Simulation summary

PBEsol predicts that ordered Mg$_{0.2}$Zn$_{0.8}$S(11$\bar{2}$0) (space group No. 160) (film thickness 7.8 Å) has an IP of 6.19 eV. HSE06@PBE gives CuPt-ordered In$_{0.5}$Al$_{0.5}$P(11$\bar{2}$0) (space group No. 160) (film thickness 8.0 Å) a computed E$_{gap}$ of 2.11 eV. Experimentally, In0.5Al0.5P (zincblende random alloy, F-43m) has a smallest direct gap of 2.6 eV (film, low-temperature optical absorption). PBEsol gives RhWO2S2 (space group Cmmm) a lattice constant a of 6.681 Å, a b lattice parameter of 7.969 Å, a unit-cell parameter c of 3.166 Å, a ρ$_{calc}$ of 7.543 g cm⁻³, an average nearest-neighbor distance of 2.125 Å and a shortest interatomic distance d$_{min}$ of 2.021 Å. PET-MAD-S 1.6 (machine-learned potential) predicts that a (11$\bar{2}$0) slab of ScP (scandium phosphide) (space group No. 194) (film thickness 9.2 Å) has an E$_{surf}$ of 1.57 J/m^2. r²SCAN+D3(BJ)-ATM predicts that a neutral N interstitial (N$_{i}$) in SD-Li$_{2}$PNO$_{2}$ (48-atom simulation cell, with respect to the elemental phases) (remark: doubtful: it includes the strain energy of another functional's geometry) has a defect formation enthalpy ΔH$_{f}$ of 4.30 eV. SCAN predicts that a neutral Te-on-Ge antisite (site 1 of 2) in SnGeTe2 (space group Pm) (24-atom cell, from the pure elements) (remark: doubtful: it includes the strain energy of another functional's geometry) has a defect formation enthalpy ΔH$_{f}$ of 0.92 eV. PBE predicts that TaTe2 (space group P63/mmc) has a N(E) within ~0.2 eV of E$_{F}$ of 0.749 states/eV per atom. LDA gives pyrite-type rhodium diselenide a N(E) within ~0.4 eV of E$_{F}$ of 0.652 states/eV per atom. r²SCAN gives Nb1 O10 Ta2 V1 (space group No. 6) (remark: doubtful: the cell and its end members may not have kept one structure) an energy of mixing ΔE$_{mix}$ (reference states: TaNbO$_{5}$ and TaVO$_{5}$, both in space group Pmc21) of 9.610 meV/atom. PBEsol gives the (11-20) surface of millerite (NiS) (space group R3m) (4.7 Å film) an average nearest-neighbor distance of 2.186 Å, a z$_{max}$ − z$_{min}$ of the slab's atomic positions of 3.312 Å and a shortest interatomic distance d$_{min}$ of 2.184 Å. PBEsol predicts that c-boron nitride(110) (film thickness 9.0 Å) has a computed E$_{gap}$ of 2.21 eV. Experiment gives bulk BN (cubic (zincblende), F-43m) a band gap of 6.0 eV (indirect). MACE-MPA-0 (machine-learned potential) gives LiAgFeNi3O8 (space group R3m) an average volume per atom of 10.8 Å³/atom.